EAM (force field) gives trigonal CoCuAl (space group P3m1) (remark: doubtful: it relaxed to a cell whose proportions differ from the given one's by over 8%) a Voigt–Reuss–Hill shear modulus of 30.16 GPa, a polycrystalline Young's modulus (Hill) of 80.68 GPa, a c11 of 133.7 GPa, a c12 of 60.79 GPa, a c13 of 49.47 GPa and a c33 of 159.0 GPa. HSE06@PBE gives a sheet of In2SbAsSe3Te3 an E_vac − E_VBM of 5.65 eV. PBE gives trigonal ordered Mg0.5Zn0.5O (space group P3m1) (ordered P3m1 structure with 50% unlike-atom pairs) a calculated band-gap energy of 1.72 eV. Measurements on Mg0.5Zn0.5O (alloy) find a band gap of 4.5 eV (film). PET-OMAD-S (machine-learned potential) predicts that orthorhombic MoW2S9 (space group Cmmm) has a cell volume per atom of 27.0 A^3/atom. optB88-vdW gives trigonal ordered TiS0.5Se1.5 (space group P3m1) a density of states within about 0.2 eV of the Fermi energy of 0.288 states/eV per atom. LDA predicts that Ti5ZrN6 (space group P-3m1) has a density of states within about 0.4 eV of the Fermi energy of 0.418 states/eV per atom. PBE gives PdNi3Ge4 (space group Pm) a lattice constant a of 5.505 Å, a unit-cell edge length b of 3.519 Å, a length of lattice vector c of 5.980 Å, a density of 8.213 g cm⁻³, a mean nearest-neighbour (NN) spacing of 2.395 Å and a conventional unit cell angle β of 90.24 degrees. LDA predicts that RbGaCuAs2 (space group P-4m2) (remark: doubtful) has a density of states within about 0.2 eV of the Fermi energy of 0.205 states/eV per atom. PET-OMat-S (machine-learned potential) gives RuCuAl2 (space group P4/mmm) (-1% biaxial strain in the (100) plane) a cell volume per atom of 13.3 A^3/atom. PBE+D3 predicts that β-Si3N4 (initial structure: P63/m) (remark: doubtful: it includes the strain energy of another functional's geometry) has a formation energy per atom of -1.09 eV atom⁻¹. Measurements on it find a formation enthalpy of -828 kJ/mol (powder, 298.15 K, fluorine combustion calorimetry). LDA gives a freestanding sheet of KBiCl4 (at the lattice parameters of AgBiCl4) a conduction band minimum below the vacuum level of 5.11 eV. PBE predicts that rhombohedral ordered Cd0.5Hg0.5Se0.5Te0.5 (space group R3m) (+1% equibiaxial strain in (0001)) has a lowest optical phonon frequency at Γ (imaginary shown as negative) of 26.43 cm-1. PBE gives hexagonal ZrNiAl (space group P-62m) ((11-20) biaxial strain, ε∥ = +2%, ε⊥ = 0) a density of states within about 0.2 eV of the Fermi energy of 0.572 states/eV per atom, an E_strained − E_unstrained of 11.68 meV per atom and a mean in-plane stress (negative in compression) of 5.629 GPa. r²SCAN gives cubic Ni2Zn2OF6 (space group Fd-3m) a calculated band gap on the k-point mesh, which may exceed the true gap (0 if below 0.1 eV) of 2.21 eV. PBEsol predicts that trigonal SnSi4C (space group P3m1) (-1.6% equibiaxial strain in (0001)) has a cell volume per atom of 18.1 A^3/atom. PBE predicts that rhombohedral ordered Ga0.5Al0.5Sb0.75As0.25 (space group R3m) (+1% equibiaxial strain in (11-20)) has a lattice constant a of 4.361 Å, a length of lattice vector c of 42.43 Å, a density of 4.551 g cm⁻³, a mean nearest-neighbour (NN) spacing of 2.624 Å, a shortest center-to-vertex distance in the Ga coordination polyhedron of 2.514 Å and a distance from gallium to the furthest atom in its first coordination sphere of 2.700 Å. HSE06@PBE predicts that 2H-WSSe (space group P63mc) has a calculated band-gap energy of 1.22 eV. In experiments on WSSe (P3m1), the optical gap is 1.89 eV (film, 1 layer, 4 K, reflectance contrast and photoluminescence). LAK predicts that tetragonal RhPtAl2 (space group P4/mmm) (remark: doubtful: it includes the strain energy of another functional's geometry) has a formation energy per atom of -1.02 eV atom⁻¹. PBE gives monoclinic YSc2InN4 (space group P2/m) (remark: without LO-TO splitting) a highest-frequency Γ mode without LO–TO splitting of 595 cm-1. revTPSS gives NaLiS2 (space group P63/mmc) (-1.5% biaxial strain in the (0001) plane) a cell volume per atom of 19.2 A^3/atom. PBEsol gives CoLaScO4 (space group I4mm) a formation energy per atom of -2.57 eV atom⁻¹. PBEsol predicts that Li4Au2AlPb (space group R3m) has a density of states within about 0.2 eV of the Fermi energy of 0.277 states/eV per atom. HSE06 gives tetragonal Cs2AgTlCl6 (space group P4/mmm) a calculated band-gap energy of 0.00 eV. In experiments on Cs2AgTlCl6 (Fm-3m), the band gap is 2.0 eV. PBEsol predicts that Ni2GeSi (space group Pmc21) has a lattice constant a of 3.387 Å, a unit-cell edge length b of 5.640 Å, a length of lattice vector c of 5.223 Å, a density of 7.258 g cm⁻³, a mean nearest-neighbour (NN) spacing of 2.292 Å and a shortest center-to-vertex distance in the Ge coordination polyhedron of 2.316 Å. PBE predicts that Mn2AuZn (space group P4/mmm) (+2.25% uniaxial strain along [110], other dimensions held) (remark: not the ground state) has a total magnetic moment per atom of 1.91 μ_B/atom. PBE predicts that rock-salt GaAs has a density of 6.107 g cm⁻³, a mean nearest-neighbour (NN) spacing of 2.699 Å, a lattice constant a of 5.398 Å and a smallest separation between any gallium atom and another atom of 2.699 Å. Measurements on GaAs (zincblende, F-43m) find a density of 5.32 g/cm³ (300 K). PBEsol predicts that a freestanding sheet of ordered SiNCl0.75Br0.25 (remark: doubtful) has an E_vac − E_VBM of 6.37 eV. r2SCAN+D3(BJ) gives trigonal AlB3N3As (space group P3m1) (at p = 2 GPa) a lattice constant a of 2.657 Å, a length of lattice vector c of 13.88 Å, a density of 3.452 g cm⁻³, a mean nearest-neighbour (NN) spacing of 1.751 Å, a shortest center-to-vertex distance in the As coordination polyhedron of 2.171 Å and a distance from arsenic to the furthest atom in its first coordination sphere of 2.171 Å. HSE06@PBE gives rhombohedral ordered In0.5Ga0.5S (space group R3m) a calculated minimum direct band gap of 1.645 eV. vdW-DF-cx gives tetragonal Hf4CN2 (space group I4/mmm) (remark: doubtful: it includes the strain energy of another functional's geometry) a formation energy per atom of -1.56 eV atom⁻¹. LDA predicts that monoclinic TiSi3O8 (space group C2/m) (remark: doubtful: it includes the strain energy of another functional's geometry) has a formation energy per atom of -3.18 eV atom⁻¹. PBEsol predicts that rhombohedral Nd2Li3Ag (space group R-3m) has a lattice constant a of 5.556 Å, a length of lattice vector c of 14.88 Å, a density of 5.226 g cm⁻³, a mean nearest-neighbour (NN) spacing of 2.965 Å, a shortest center-to-vertex distance in the Ag coordination polyhedron of 2.953 Å and a distance from silver to the furthest atom in its first coordination sphere of 3.251 Å.